Sn4Zn4S7Se in P3m1, No. 156, using the Pb4Zn4S7Se cell parameters | rev-vdW-DF2 | density of electronic states g(E) within roughly 0.4 eV on either side of the Fermi level 0.213 states/eV per atom
PtNb2Se6 in C2/m, No. 12, biaxial ε∥ = -1.6%, (010) plane | rev-vdW-DF2 | cell volume per atom 21.4 Å³/atom
HfNbSe2Te2 in Cm, No. 8 | r²SCAN+D3(BJ) | mean Nb-site bond distance (CN = 6) 2.720 Å
Zn3Ga2Se6 in R3 | PBEsol | formation energy -0.61 eV per atom
Mo3Pt12Al in P4/mmm, No. 123, using the Cr3Pt12Al cell parameters | OFR2 | density of electronic states g(E) within roughly 0.4 eV on either side of the Fermi level 0.853 states/eV per atom | spin polarisation of the electronic states near the Fermi level 20.88 % | largest on-site spin moment 1.463 μ_B
NpOSe in P4/nmm, No. 129, under uniaxial strain of +1.6% in the [100] direction | TASK (remark: doubtful) | density of electronic states g(E) within roughly 0.2 eV on either side of the Fermi level 0.869 states/eV per atom | spin polarisation of the electronic states near the Fermi level 98.72 %
MgCu4Sn-type MgLaNi4, biaxial ε∥ = -1.5%, (001) plane | PBEsol | calculated band gap Eg 0.00 eV; vs measured: unstrained MgLaNi4 (F-43m): band gap = 0 eV (a metal, no gap)
Ru2IrO6 in P-3m1, No. 164, +1.6% biaxial strain in (0001), no Poisson relaxation | MACE-MPA-0 (machine-learned potential) | strain energy 9.875 meV per atom | mean in-plane normal stress in the tension-positive convention 9.608 GPa